DFT results

DFT-HSE06 run on rhombohedral dibismuth tritelluride (R-3m), freestanding sheet, 2-layer slab finished: calculated electronic band gap = 1.03 eV; vs experiment: Bi2Te3 (R-3m): band gap 0.1 eV (film, 2 layers, Scanning tunnelling spectroscopy)
DFT-HSE06 run on Tl4NiPtBr8 (I4/mmm) finished: calculated electronic band gap = 2.24 eV
DFT-HSE06 run on IrRhZnIn (P-43m) finished: calculated electronic band gap = 0.00 eV
DFT-PBEsol run on Al2BP2As (P3m1), (11-20) surface plane, 7.4 Å thick finished: calculated electronic band gap = 0.85 eV
DFT-PBEsol run on AgInTeS (I212121) (remark: doubtful: the gap is so narrow that the bands may be crossed or inverted) finished: calculated electronic band gap = 0.14 eV
DFT-HSE06 run on ScNbFeSi2 (C2/m) finished: calculated electronic band gap = 0.00 eV
DFT-HSE06 run on RbLiGeF6 (P312), (11-20) surface plane, 10.4 Å thick finished: calculated electronic band gap = 5.69 eV
MS-B86bl run on NbRhAl2, (110) film, about 8 Å thick (on the ordered crystal's own axes), with Ru for the outermost Al finished: calculated electronic band gap = 0.00 eV
DFT-HSE06 run on Pd5Ag (Cmmm), (010) surface, 17.6 Å film finished: calculated electronic band gap = 0.00 eV
DFT-HSE06 run on La2NSeF (C2/m), (110) surface, 3.8 Å film (remark: doubtful: the cells may differ in a second way, such as a distortion that only some of them made, so their differences needn't come from the stated change) finished: calculated electronic band gap = 2.45 eV
MGGAC run on Nb2RuAl3 (P63/mmc) finished: calculated electronic band gap = 0.00 eV
AM05 run on Cu3Al2 (R-3m), (10-11) surface, 4.7 Å film finished: calculated electronic band gap = 0.00 eV; vs experiment: bulk Cu3Al2 (δ): band gap 0 eV (metallic, no gap)
DFT-HSE06 run on Al5P2Sb3 (Imm2) finished: calculated electronic band gap = 1.02 eV
v2-sregTM run on AgAlO2 (Pna21), (100) surface, 13.4 Å film finished: calculated electronic band gap = 0.68 eV; vs experiment: bulk AgAlO2 (Pna21): band gap 2.83 eV
DFT-HSE06 run on ordered Hg0.4Zn0.6S (Imm2), (100) surface plane, 7.8 Å thick finished: calculated electronic band gap = 2.53 eV
DFT-PBEsol run on ZrNi3Zn2 (P-3m1), (10-10) surface plane, 10.8 Å thick finished: calculated electronic band gap = 0.00 eV